formula, space group, functional, shear modulus (isotropic average) [GPa], isotropic modulus of elasticity E [GPa], isotropic Poisson's ratio, elastic modulus C11 [GPa], elastic modulus C12 [GPa], elastic modulus C13 [GPa], experimental value
yttrium barium cuprate, Pmmm, RPBE, 47.0, 120, 0.275, 191, 102, 45.5, "shear modulus 63.09 GPa (powder, 0 K, ultrasonic pulse-echo), Young's modulus 157.9 GPa (powder, 0 K, ultrasonic pulse-echo), Poisson's ratio 0.26"